Compound & Symmetry & Case & experiment & Method & Result \\
\hline
BaCaCdAs2 & Cmc21 & - & - & HSEsol & calculated band gap 1.27 eV \\
Ag1 Au1 Ti6 & Pm-3, #200 & - & - & DFT-r2SCAN & heat of formation -0.19 eV atom⁻¹ \\
Al1 B1 Cu2 S4 & Aem2, #39 & - & - & SevenNet-0 (machine-learned potential) & isotropic aggregate V$_S$ 2.933 km/s; Debye temperature from elastic wave velocities 385.3 K \\
Hf2 Mn2 Si4 V1 Zr1 & Cm, #8 & +0.8% uniaxial strain along [010] & - & DFT-r2SCAN & E$_{strained}$ − E$_{unstrained}$ 0.578 meV atom⁻¹; uniaxial stress (+ tensile, − compressive) 1.419 GPa \\
Nb4 S7 Te1 & P3m1, #156 & +2.25% shear strain between [11-20] and [0001] & - & SCAN+rVV10 & DOS within ~0.4 eV of E$_F$ 0.517 states/eV per atom \\
Cd1 F6 Pt1 & P-31c, #163 & - & Cd1 F6 Pt1 (R-3): volume = 13.82 Å³/atom (diffraction) & DFT-r2SCAN & average volume per atom 13.7 A^3/atom \\
Pt7Ag & Fm-3m & - & - & DFT-PBEsol & bulk modulus K 266 GPa \\
N4 Ru1 Ti2 V1 & P-6m2, #187 & - & - & DFT-r2SCAN & DOS within ~0.2 eV of E$_F$ 0.315 states/eV per atom \\
Ge4 Ni1 Pt3 & Pm, #6 & - & - & OFR2 & DOS within ~0.2 eV of E$_F$ 0.311 states/eV per atom \\
Mo1 S8 W3 & Imm2, #44 & at 4 GPa & - & GFN1-xTB (tight binding) & directionally averaged hole effective mass (harmonic mean) 0.659 mₑ \\
Hg5 Se4 Te4 Zn3 & Cm, #8 & P1 order with 58% unlike pairs & - & DFT-r2SCAN & density 7.051 g cm⁻³; average distance from each atom to its closest neighbor 2.589 Å; a 15.20 Å; b-axis lattice constant 8.704 Å; lattice constant c 7.212 Å; cell angle beta (conventional cell) 90.14 degrees \\
AgAlTiSe4 & I-4 & on the lattice of AgAlSnSe4 & - & DFT-PBEsol & CBM effective mass 0.96 mₑ \\